We ran PET-OMat-S (machine-learned potential) on an isolated sheet of SSeZr (under an in-plane biaxial strain of -1.5%) and found that its energy difference ΔE with respect to the unstrained lattice is 4.658 meV per atom and its average in-plane stress (tensile positive) is -1.280 N/m.

We ran GGA-PBE on Pd3Sc in Pm-3m, no. 221 (keeping the LaPd3 lattice) and found that its N(E) within ~0.2 eV of EF is 0.617 states/eV per atom, its mean Fermi speed is 3.846 10⁵ m/s, its GH is 32.82 GPa, its E_Hill is 82.78 GPa, its elastic modulus C11 is 89.30 GPa and its elastic modulus C12 is 42.08 GPa.

We ran GGA-PBE on an isolated sheet of gallium(II) selenide and found that its E_vac − E_CBM is 4.01 eV.

When Al3As3B2P2 in R3m, no. 160 is calculated with MACE-MPA-0 (machine-learned potential) (remark: without LO-TO splitting), the ω_max(Γ) is 474 cm^-1.

We ran HSE06@PBE on Al3As2Sb in I-4m2 (+0.75% uniaxial strain along [001]) and found that its computed smallest direct gap is 1.874 eV.

When Sr2NbZrO6 in P4/mmm is calculated with GGA-PBEsol, the atomic volume is 13.5 A^3/atom.

When Co3GePdSi in Pm, no. 6 is calculated with r²SCAN (remark: doubtful: it includes the strain energy of another functional's geometry), the formation energy is -0.18 eV per atom.

When S3Sb4Se3 in Pmc2_1, no. 26 (+3.6% axial strain in the [001] direction) is calculated with PBE+D3(BJ), the conduction-band effective mass is 0.36 m₀.

When LuNbO8ScTa in P2, no. 3 is calculated with LAK, the computed smallest direct gap is 4.311 eV.

When MoTe8W3 in P-6m2, no. 187 (-1.2% axial strain in the [11-20] direction) is calculated with rev-vdW-DF2, the cell parameter along the c axis is 28.27 Å, the ρ is 9.145 g/cc, the nearest-neighbor distance averaged over all atoms is 2.730 Å, the shortest W–neighbor distance in the first coordination shell is 2.731 Å, the d_max from W to its first coordination shell is 2.740 Å and the average lateral strain is 0.216 %.

When AuIn4 in Ccce, no. 68 ((010) plane strained biaxially by +1%) is calculated with vdW-DF2, the N(E) within ~0.2 eV of EF is 0.502 states/eV per atom and the mean in-plane stress σ∥ (positive = tensile) is 0.327 GPa.

When NO3Sc3 in R-3m, no. 166 is calculated with MACE-MPA-0 (machine-learned potential), the atomic volume is 12.6 A^3/atom.

We ran MACE-MPA-0 (machine-learned potential) on GePb4SeTe4 in R3m, no. 160 and found that its formation energy is -0.37 eV per atom.

When HfWTi2C4 in C2/m (+1.8% shear strain between [100] and [010]) is calculated with GGA-PBE, the nearest-neighbor distance averaged over all atoms is 2.175 Å, the shortest W–neighbor distance in the first coordination shell is 2.186 Å and the d_max from W to its first coordination shell is 2.217 Å.

When Co3Ir3MoTa in Amm2, no. 38 ((010) plane strained biaxially by +1.5%) is calculated with GGA-PBEsol, the N(E) within ~0.2 eV of EF is 0.752 states/eV per atom, the energy difference ΔE with respect to the unstrained lattice is 11.12 meV per atom and the mean in-plane stress σ∥ (positive = tensile) is 9.042 GPa.

We ran LDA on Co5Ir in Cmmm, no. 65 (-3% axial strain in the [100] direction) and found that its N(E) within ~0.2 eV of EF is 1.646 states/eV per atom, its spin polarization near EF is -6.74 % and its largest local magnetic moment (spin contribution) is 1.321 μB.

We ran GGA-PBE on Ga16Ni7Ti6 in Fm-3m, no. 225 and found that its lattice parameter a is 11.88 Å.

When HgPbTe2 in R-3m, no. 166 (P = 3 GPa) is calculated with vdW-DF-cx, the N(E) within ~0.2 eV of EF is 0.302 states/eV per atom and the mean Fermi speed is 6.753 10⁵ m/s.

When antiperovskite InNSc3 in Pm-3m, no. 221 is calculated with GGA-PBE (remark: doubtful), the Fermi-level density of states is 0.495 states/eV per atom.

As measured, Ni (Fm-3m) has a volume of 10.94 Å³/atom (diffraction). When fcc nickel is calculated with revPBE, the atomic volume is 11.1 A^3/atom.

When HfO4Sn in Cmmm, no. 65 (keeping the SnGeO4 lattice) is calculated with MACE-MPA-0 (machine-learned potential), the wavenumber of the lowest-lying optical phonon at the Brillouin zone centre (negative if imaginary) is -129.3 cm^-1.

As measured, unstrained ZnS (F-43m) has a volume of 19.84 Å³/atom (diffraction). When zinc blende ZnS ((001) plane strained biaxially by +1%) is calculated with Stillinger-Weber (force field), the atomic volume is 19.9 A^3/atom.

When P4S5Se in Cm, no. 8 (P = 0.5 GPa) is calculated with PBE+D3(BJ), the atomic volume is 18.7 A^3/atom.

We ran GGA-PBE on AgAu5Sn6 in P-3m1, no. 164 and found that its N(E) within ~0.4 eV of EF is 0.357 states/eV per atom.